Q: What does DFT (r2SCAN) give for C54 TiSi$_2$?
A: The bulk modulus K is 149 GPa.
Measurements on it find a bulk modulus of 148.9 GPa (single crystal, Hill average of Nakamura's measured elastic constants).

Q: What does DFT (r2SCAN) give for Mg$_3$SeS$_2$ in P$\bar{3}$m1, no. 164?
A: The bulk modulus K is 75 GPa.

Task: estimate the DFT (r2SCAN) result for LiCaPaF$_8$ in I$\bar{4}$, no. 82.
Answer: bulk modulus K 48 GPa

Task: estimate the DFT (r2SCAN) result for AlTaO$_4$ in C2/m, no. 12.
Answer: bulk modulus K 202 GPa

Q: What does r2SCAN+rVV10 give for TiO(SO$_4$)·H$_2$O in P2$_1$2$_1$2$_1$, no. 19?
A: The bulk modulus K is 44 GPa.

Q: What does DFT (r2SCAN) give for GeSiO4 in C2221?
A: The bulk modulus K is 19 GPa.

Task: estimate the DFT (r2SCAN) result for BaSn3 in I4/mmm.
Answer: bulk modulus K 38 GPa

Q: What does DFT (r2SCAN) give for RbBS$_3$ in P2$_1$/c, no. 14?
A: The bulk modulus K is 19 GPa.

Task: estimate the DFT (r2SCAN) result for HoMgNi2As2 in P63/mmc.
Answer: bulk modulus K 102 GPa

Q: What does DFT (PBEsol) give for Y2O2(O2) in C2/m?
A: The bulk modulus K is 152 GPa.

Q: What does DFT (r2SCAN) give for Cu$_4$MnSe$_4$ in C2/m, no. 12?
A: The bulk modulus K is 61 GPa.

Task: estimate the DFT (r2SCAN) result for YNi$_5$Ga$_7$ in Imm2, no. 44.
Answer: bulk modulus K 137 GPa

Task: estimate the DFT (r2SCAN) result for TiIrSi in Pnma, no. 62.
Answer: bulk modulus K 226 GPa

Task: estimate the r2SCAN+rVV10 result for antifluorite Na$_2$Te.
Answer: bulk modulus K 22 GPa

Q: What does DFT (r2SCAN) give for Rb$_2$SrCl$_4$ in Pbam, no. 55?
A: The bulk modulus K is 17 GPa.

Task: estimate the DFT (r2SCAN) result for YPt$_3$Ge in P4mm, no. 99.
Answer: bulk modulus K 132 GPa

Q: What does DFT (r2SCAN) give for Mn3Al in I4/mmm?
A: The bulk modulus K is 100 GPa.

Task: estimate the DFT (r2SCAN) result for Sr$_3$(BO$_3$)$_2$ in R$\bar{3}$c, no. 167.
Answer: bulk modulus K 79 GPa

Task: estimate the DFT (r2SCAN) result for Sc$_2$TeO$_6$ in P321, no. 150.
Answer: bulk modulus K 168 GPa

Q: What does DFT (r2SCAN) give for Tl2Sr(CO3)2 in R-3m?
A: The bulk modulus K is 42 GPa.

Task: estimate the DFT (r2SCAN) result for SrCaAl$_4$O$_8$ in Imm2, no. 44.
Answer: bulk modulus K 97 GPa

Task: estimate the r2SCAN+rVV10 result for CaPbTe2 in P4/mmm.
Answer: bulk modulus K 44 GPa

Task: estimate the DFT (r2SCAN) result for Mn5Ge in Cmmm.
Answer: bulk modulus K 72 GPa